[r2SCAN] Rb2NaInF6 (C2/c): ρ = 3.81 g cm⁻³, energy of cohesion = 3.95 eV/atom
[HSEsol] GeHgK₂S₄ (No. 121): calculated Eg^dir = 3.33 eV, calculated Eg (with SOC) = 3.28 eV, ρ = 4.13 g cm⁻³, energy above the convex hull of competing phases = 11 meV atom⁻¹
[r2SCAN] AuF₄Na (No. 124): ρ = 5.69 g cm⁻³, energy above the convex hull of competing phases = 67 meV atom⁻¹, energy of cohesion = 3.18 eV/atom [experimental value: AuF4Na (KBrF4 type, I4/mcm): density = 5.88 g/cm³ (powder, X-ray density)]
[HSE06] HfO₅Y₂ (No. 15): calculated Eg^dir = 6.41 eV, ρ = 6.43 g cm⁻³, energy above the convex hull of competing phases = 61 meV atom⁻¹
[r2SCAN] Cs₂O (No. 225): ρ = 5.04 g cm⁻³, energy above the convex hull of competing phases = 76 meV atom⁻¹, energy of cohesion = 2.44 eV/atom [experimental value: Cs2O (anti-CdCl2 type, R-3m): density = 4.6 g/cm³ (powder, directly observed, not X-ray density); Cs2O (hexagonal, R-3m): cohesive energy = 2.4995 eV per atom (0 K)]
[r2SCAN] Li₂O₂Zn (No. 11): calculated bandgap energy = 2.8 eV
[r2SCAN] B₂HIrPt₂ (No. 194), spin-paired calculation: ρ = 15.74 g cm⁻³, energy of cohesion = 5.37 eV/atom, DOS at the Fermi level = 0.13 per eV per atom
[r2SCAN] spinel Ga₂O₄Zn: average volume per atom = 10 A^3/atom
[r2SCAN+U+rVV10] FeCO3 (C2/c): calculated bandgap energy = 3.0 eV
[r2SCAN] P₃Rh₄Sr (No. 123): ΔHf = -1.0 eV/atom
[HSE06] AuCsO (No. 63): calculated Eg^dir = 2.48 eV, calculated Eg (with SOC) = 2.35 eV
[r2SCAN] Al₂ZnZr (No. 139): average volume per atom = 17 A^3/atom
[PBE] BiCsS₂ (No. 166): ρ = 5.39 g cm⁻³, energy above the convex hull of competing phases = -16 meV atom⁻¹, energy of cohesion = 3.11 eV/atom
[r2SCAN] GaNiPa (No. 216): average volume per atom = 20 A^3/atom
[r2SCAN] MgPo (F-43m): average volume per atom = 37 A^3/atom
[r2SCAN] Cr₅CsSe₈ (No. 12): ΔHf = -1.0 eV/atom
[PBE] half-Heusler GeIrNb: magnetic moment per atom = 0.0 Bohr magnetons per atom
[r2SCAN] Gd₂Ni (No. 140): ρ = 8.52 g cm⁻³, energy above the convex hull of competing phases = 47 meV atom⁻¹, energy of cohesion = 4.40 eV/atom, DOS at the Fermi level = 0.74 per eV per atom
[HSE06] F₆GaKTl₂ (No. 225): magnetic moment per atom = 0.0 Bohr magnetons per atom
[HSE06] ordered Hg₀.₅Cd₀.₅Se (No. 15): calculated Eg^dir = 1.75 eV
[evGW0] half-Heusler LiNZn: calculated bandgap energy = 1.9 eV [experimental value: band gap = 1.91 eV (at an unstated temperature)]
[r2SCAN+U] CoSeO3·H2O (P-1): ρ = 3.23 g cm⁻³
[r2SCAN] C₃CsMnN₃ (No. 225): ρ = 3.30 g cm⁻³, energy above the convex hull of competing phases = 93 meV atom⁻¹, energy of cohesion = 5.38 eV/atom
[r2SCAN] Na2SiSe3 (P-1): shear modulus μ = 6.4 GPa, Young's modulus = 16 GPa